Simulation summary

1. Lu2HgS4 in Fd-3m: GGA-PBE energy of formation -1.52 eV/atom
2. NbVN2 in Imm2: PET-OMat-S (machine-learned potential) energy of formation -1.14 eV/atom
3. SnC3Si in R3m: PET-MAD-S 1.6 (machine-learned potential) elastic constant C44 97.87 GPa
4. BaBrI in F-43m: rVV10 theoretical smallest direct gap 3.791 eV; vs lab value: BaBrI (Pnma): band gap 5.58 eV (measured exciton peak)
5. MnS in P63/mmc, -1.2% uniaxial strain along [0001]: GGA-PBE lattice constant a 3.554 Å, lattice constant c 5.860 Å, density 4.508 g/cm³, mean distance to the nearest neighbour 2.521 Å, shortest distance from Mn to its first shell of neighbours 2.521 Å, longest distance from Mn to its first shell of neighbours 2.521 Å; vs lab value: unstrained MnS (alabandite, Fm-3m): density 4.05 g/cm³ (calculated from X-ray cell)
6. InGa3Al2P6 in P-4m2: PET-OMat-S (machine-learned potential) lowest optical phonon at the zone centre (negative if imaginary) 60.01 cm⁻¹
7. NdNi2GaAl2 in Cmcm: GGA-PBE energy of formation -0.59 eV/atom
8. Pd3PtSe4S4 in P-1, +1.5% biaxial strain in the (001) plane: GGA-PBEsol volume 19.9 Å³/atom
9. Cd2Mg2S3Te in P3m1: GGA-PBE bulk modulus 47 GPa
10. hexagonal Ag2O: PW91 theoretical band gap 0.00 eV; vs lab value: Ag2O (Pn-3m): band gap 1.46 eV (p-type)
11. MgFeO2 in R-3m, -0.8% biaxial strain in the (0001) plane: GGA-PBEsol theoretical band gap 0.00 eV
12. simple cubic Sb, under an applied pressure of 3 GPa: WC theoretical band gap 0.00 eV; vs lab value: Sb (amorphous) at ambient pressure: band gap 0.1 eV
13. VZrS2Se2 in P-3m1, +3% biaxial strain in the (0001) plane: PBE+D3(BJ) net moment 0.19 μB/atom
14. Fe2CoNi in P4/mmm, -1.5% uniaxial strain along [100]: GGA-PBEsol lattice constant c 3.448 Å, density 8.854 g/cm³, mean distance to the nearest neighbour 2.460 Å, shortest distance from Fe to its first shell of neighbours 2.460 Å, longest distance from Fe to its first shell of neighbours 2.497 Å, mean transverse strain 0.502 %
15. K3RbO2 in Pn-3m, under an applied pressure of 4 GPa: WC theoretical smallest direct gap 1.952 eV
16. GdPtSb in F-43m: GGA-PBEsol volume 23.6 Å³/atom
17. α-SnO in P4/nmm: r2SCAN+rVV10 lattice constant a 3.800 Å, lattice constant c 4.754 Å, density 6.517 g/cm³, mean distance to the nearest neighbour 2.221 Å, shortest distance from Sn to another atom 2.221 Å; vs lab value: a = 3.802, c = 4.836 Å (litharge type (B10), 299 K), density 6.4 g/cm³ (tetragonal, PbO (red) type, X-ray)
18. CdHgZn2S4 in Cm, -3% (100) biaxial strain: Stillinger-Weber (force field) energy relative to the unstrained cell 17.47 meV/atom, mean in-plane stress, positive in tension -3.954 GPa
19. TiTa2Co9 in P4/mmm, at 5 GPa: WC density of states within about 0.4 eV of the Fermi level 1.081 states/eV per atom
20. ZrZn3 in Fm-3m: GGA-PBE (remark: without LO-TO splitting) top optical phonon 203 cm-1
21. In2TeS in Fmmm, -1% (100) biaxial strain: r²SCAN longest distance from S to its first shell of neighbours 2.505 Å, strain normal to the (100) plane 0.416 %
22. ferroelectric LiNbO3, -1% [11-20] uniaxial strain: PET-MAD-S 1.6+D3(BJ) (machine-learned potential) energy relative to the unstrained cell 0.582 meV/atom, uniaxial stress, positive in tension -1.777 GPa
23. ThZr2O6 in C2/m, keeping the ThTi2O6 lattice: HSE06 theoretical band gap 5.86 eV
24. galena (PbS) in Fm-3m, +2.25% (001) biaxial strain: GW (G₀W₀@PBE) theoretical smallest direct gap 0.911 eV; vs lab value: unstrained PbS (rocksalt, Fm-3m): smallest direct gap 0.41 eV (300 K)
25. VSnS2Se2, free-standing 2D crystal, uniaxially strained in-plane by -1.5%, normal to a shortest lattice vector: GGA-PBE transverse strain in the plane 0.434 %
26. Li2TaNbO6 in R-3: MACE-MPA-0 (machine-learned potential) (remark: without LO-TO splitting) top optical phonon 883 cm-1
27. Ti2NbN3 in P-3m1, -1.2% (0001) biaxial strain: LDA density of states within about 0.2 eV of the Fermi level 0.450 states/eV per atom
28. Ge2CO6 in C222: HSE06 theoretical smallest direct gap 5.511 eV
29. WGeSi in Cmcm, -1% (010) biaxial strain: PET-OMAD-S (machine-learned potential) energy relative to the unstrained cell 3.939 meV/atom, mean in-plane stress, positive in tension -4.568 GPa
30. thortveitite-type In2Si2O7, +2.4% uniaxial deformation along [100], cell otherwise fixed: LDA theoretical smallest direct gap 2.662 eV
31. IrNi7Si8 in Cm, ε_biax = +3% in the (001) plane, all other strains zero: GGA-PBEsol (remark: doubtful) energy relative to the unstrained cell 28.11 meV/atom
32. MgSiAs2O8 in Amm2, +2% uniaxial strain along [010]: GGA-PBEsol volume 11.5 Å³/atom